{"formula": "wolframite-type magnesium wolframate", "xc": "LAK", "remark": "without LO-TO splitting", "highest zone-center phonon frequency [cm⁻¹]": 926, "observed": "highest zone-centre phonon 916.8 cm⁻¹ (wolframite, single crystal, Raman scattering)"}